First-principles data

beta-gallium(II) sulfide | OFR2 | compression modulus: 26 GPa [experimental value: bulk modulus = 37 GPa]
BaMnO3 (P63mc), on the r2SCAN+U structure | DFT-PBEsol (remark: on the structure from r²SCAN+U, of the electrons alone, at long wavelengths) | real part of the refractive index: 2.43 | Δn: 0.842
diamond-cubic Ge (Fd-3m) | DFT-r2SCAN | cohesive energy E_coh: 3.87 eV per atom [experimental value: cohesive energy = 377 kJ/mol, or 3.91 eV per atom]
Ca2AlTaO6 (P21/c) | HSE06, corrected for spin-orbit coupling | calculated energy band gap: 5.84 eV
rhombohedral Fe3Y (R-3m, no. 166) | PBE+D3 | volume: 14.6 Å³ per atom
zinc-blende beryllium telluride | PBE0 | isotropic modulus of rigidity: 43.8 GPa | polycrystalline elastic modulus E: 106 GPa | Poisson coefficient ν in the isotropic approximation: 0.209 | elastic constant C11: 104 GPa | elastic constant C12: 38.8 GPa | elastic constant C13: 38.8 GPa [experimental value: BeTe (F-43m): C11 = 89 GPa (film, Raman frequencies of folded acoustic phonons)]
monoclinic AuCl3 (gold(III) chloride) (P21/c, no. 14) | DFT-PBEsol | unit-cell parameter a: 6.509 angstrom | lattice constant b: 11.134 angstrom | c lattice constant: 6.780 angstrom | β angle: 115.97 deg [experimental value: a = 6.57, b = 11.04, c = 6.44 Å (X-ray cell quoted from Acta Cryst. 11, on the paper's own axes)]
CsCl-type cesium iodide | DFT (LDA) | NAC-corrected ω_max at Γ: 93.8 1/cm | LO phonon frequency at Γ: 93.8 1/cm [experimental value: zone-centre LO phonon = 85 cm⁻¹ (CsCl type, infrared reflectivity oscillator fit)]
antifluorite potassium selenide | DFT-r2SCAN | formation energy per atom: -1.30 eV per atom [experimental value: formation enthalpy = -395 kJ/mol, or -1.36 eV/atom (298 K)]
orthorhombic MgFe2O4 (magnesium ferrite) (Imma, no. 74) | HSE06+D3 (remark: D3 may have made this false; in the model cell's axes, which needn't be the real crystal's) | elastic constant C11: 325 GPa | elastic constant C12: 111 GPa | elastic constant C13: 146 GPa | elastic constant C33: 282 GPa | elastic constant C44: 104 GPa | elastic constant C66: 64.8 GPa
orthorhombic PbVO5SeF (Pbca, no. 61) | r2SCAN+D3 | volume: 14.2 Å³ per atom [experimental value: volume = 14.46 Å³/atom (293 K, diffraction)]
CdCl2-type nickel chloride | DFT-PBEsol | spin magnetic moment of Ni: 1.44 μ_B [experimental value: ordered moment = 2.11 μB (for Ni)]
EuF3 (Pnma) | RPBE (remark: it relaxed far from the starting structure) | spin magnetic moment of Eu: 5.89 μ_B
cubic cadmium indium sulfide, r2SCAN-optimized structure | CAM-B3LYP | calculated minimum direct energy gap: 4.90 eV [experimental value: smallest direct gap = 2.62 eV (300 K, absorption)]
hcp erbium | DFT-r2SCAN | compression modulus: 45 GPa [experimental value: bulk modulus = 41.1 GPa (298 K, isothermal)]
tetragonal Ga3Co (P42/mnm, no. 136) | DFT-HSE06 | unit-cell parameter a: 6.189 angstrom | c lattice constant: 6.375 angstrom [experimental value: a = 6.26, c = 6.48 Å (Ga3Co type, tP16)]
orthorhombic Fe4Bi2O9 (Pbam, no. 55) | revPBE+D3 (remark: D3 may have made this false) | formation energy per atom: -1.24 eV per atom
scheelite-type sodium periodate, based on the r²SCAN-rVV10 crystal structure | DFT-r2SCAN (remark: of the electrons alone, at long wavelengths) | real part of the refractive index: 1.75 | Δn: 0.0500 [experimental value: refractive index = 1.743 (powder, at 589 nm, along c, grain immersion in white light)]
filled skutterudite Os4CeP12 | HSEsol | calculated minimum direct energy gap: 0.38 eV [experimental value: optical gap = 0.3 eV (filled skutterudite, optical)]
CoTiO3 (R-3), on the r2SCAN+U structure | PBEsol with its own U and V | spin magnetic moment of Co: 2.60 μ_B [experimental value: ordered moment = 3.08 μB (ilmenite, for Co, 1.5 K, neutron powder diffraction)]
hexagonal Mo5Ge3 (P63/mcm, no. 193) | B3LYP | volume: 15.7 Å³ per atom
LuMnO3 (P63cm) | DFT-r2SCAN | calculated minimum direct energy gap: 1.00 eV [experimental value: LuMnO3 (P63cm): smallest direct gap = 1.5 eV (film, direct Tauc plot)]
monoclinic InSb2Se4Br (C2/m, no. 12) | DFT-r2SCAN | formation energy per atom: -0.51 eV per atom
orthorhombic Ag2GeS3 (Cmc21, no. 36) | BEEF-vdW | formation energy per atom: -0.23 eV per atom [experimental value: formation enthalpy = -198 kJ/mol (298 K, EMF)]